[PET-MAD-S 1.6 (machine-learned potential)] Lu1 Pd1 Si1 (space group P6_3/mmc): GH = 47.15 GPa, VRH-averaged elastic modulus E = 122.5 GPa, C11 = 227.8 GPa, C12 = 102.5 GPa, C13 = 84.11 GPa, C33 = 83.05 GPa
[PET-OMat-S+D3(BJ) (machine-learned potential)] Al2 S3 (space group I4_1md): E_form = -1.11 eV/atom; vs lab value: Al2 S3 (P61): formation enthalpy = -724 kJ/mol (single crystal, 298 K)
[HSE12] HfZr2B6 (space group P6/mmm): volume = 10.0 Å^3/atom
[QSGW] MgTe (space group Fm-3m), at 1 GPa: theoretical bandgap = 1.66 eV; vs lab value: MgTe (phase not stated) at ambient pressure: band gap = 3.49 eV
[PET-OMat-S (machine-learned potential)] Au8 Mn1 Sc2 Ti1 (space group I4/mmm): volume = 17.9 Å^3/atom
[HSE06] Hg2 S1 Se3 Zn2 (space group P3m1): theoretical minimum direct band gap = 0.790 eV, directionally averaged hole effective mass (harmonic mean) = 0.251 m₀
[WC] Cd1 F6 Li1 Rb1 (space group P312): volume = 17.3 Å^3/atom
[PET-OMAD-S (machine-learned potential)] Ge3Si2 (space group R-3m), +4.5% biaxial strain in the (0001) plane: frequency of the lowest Γ-point optical mode (negative values denote imaginary frequencies) = 51.63 cm⁻¹
[rSCAN] Au1 Mg1 Ru1 Zr1 (space group P4mm): N(E) within ~0.2 eV of EF = 0.488 states/eV per atom, average Fermi velocity = 4.828 10⁵ m/s
[HSE06+D3(BJ)] Hf1 Se2 Sn1 Te2 (space group P-3m1), ε_[0001] = -1.2%, uniaxial: frequency of the lowest Γ-point optical mode (negative values denote imaginary frequencies) = 31.60 cm⁻¹
[evGW@r²SCAN] O8 Sn3 Zr1 (space group Pmmm): theoretical minimum direct band gap = 3.954 eV
[PBEsol] O8 P2 Pb1 Zr1 (space group P-3m1), fixed BaZrP2O8 cell: theoretical bandgap = 3.99 eV
[r2SCAN] As1 Nb8 P7 (space group Cmm2), under 6 GPa pressure: longest P–neighbour distance in the first coordination sphere = 2.541 Å, volume change = -2.930 %
[HSE06] HfNi4 (space group I4/m): frequency of the lowest Γ-point optical mode (negative values denote imaginary frequencies) = 144.5 cm⁻¹
[PBEsol] Sr2Sb2O5 (space group C2/m) (remark: doubtful): electron effective mass m* = 1.42 m₀
[LDA] Ca3 Ga1 O1 (space group Pm-3m), biaxial ε∥ = -1.6%, (001) plane (remark: without LO-TO splitting): maximum zone-center phonon frequency (no LO-TO splitting) = 374 cm⁻¹
[r2SCAN] InAlS3 (space group R3c): lattice parameter a = 6.324 Å, lattice parameter c = 16.91 Å, ρ = 4.047 g cm⁻³, ⟨dNN⟩ = 2.426 Å, shortest Al–neighbor distance in the first coordination shell = 2.398 Å, longest Al–neighbour distance in the first coordination sphere = 2.504 Å
[r2SCAN] AgPO3 (space group C2/m), on the lattice of AgAsO3: ⟨dNN⟩ = 1.881 Å, average P-site bond length (6 nearest neighbors) = 1.795 Å
[r²SCAN+SOC] Ge1 Ir2 Pb1 (space group P-6m2): volume = 18.6 Å^3/atom
[revM06] Al1 As4 Ga2 In1 (space group I-42m): theoretical bandgap = 2.82 eV
[HSE12s] Cr6 N2 Pd1 Pt1 (space group Fm-3m): volume = 11.1 Å^3/atom
[PBEsol] Al1 Ba2 Bi1 O6 (space group Fm-3m): GH = 91.61 GPa, VRH-averaged elastic modulus E = 225.8 GPa, ν_VRH = 0.233, isotropic aggregate VP = 5.897 km/s, polycrystalline transverse sound velocity = 3.481 km/s, Debye temperature from elastic constants = 484.4 K
[HSE06] Al4 As3 In3 P4 (space group R3m): theoretical bandgap = 1.34 eV
[HSE06+BSE] K1 Nb1 O6 Y2 (space group R3): exciton binding energy (lowest direct state) = 1.365 eV, energy of the lowest optically active exciton = 4.341 eV, n_BSE(589 nm) = 2.086
[PBEsol] Mg1 O6 V2 (space group C2/m) (remark: without LO-TO splitting): maximum zone-center phonon frequency (no LO-TO splitting) = 1002 cm⁻¹; vs lab value: highest zone-centre phonon = 922 cm⁻¹ (monoclinic brannerite-type, powder, 300 K, Raman)
[DD-PBE0] anatase (TiO2): theoretical minimum direct band gap = 3.927 eV; vs lab value: smallest direct gap = 3.5 eV (anatase)
[HLE17] Cs2 Te4 Ti1 Zn1 (space group I-42m): electron effective mass m* = 1.58 m₀
[OFR2] Si1 Ti1 Y1 (space group P4/nmm): volume = 20.2 Å^3/atom
[PBEsol+SOC] Hf2 O8 Sn1 V1 (space group Cmm2): magnetic moment per atom = 0.08 μB/atom
[LDA] Cs5AuO2Se (space group P4/mmm): frequency of the lowest Γ-point optical mode (negative values denote imaginary frequencies) = 19.16 cm⁻¹
[r2SCAN] Al1 As1 Ga2 N2 (space group P3m1): lattice parameter a = 3.399 Å, lattice parameter c = 8.577 Å, ρ = 5.212 g cm⁻³, ⟨dNN⟩ = 2.005 Å
[r2SCAN] MgCu4P2 (space group P42/mnm): frequency of the lowest Γ-point optical mode (negative values denote imaginary frequencies) = 77.65 cm⁻¹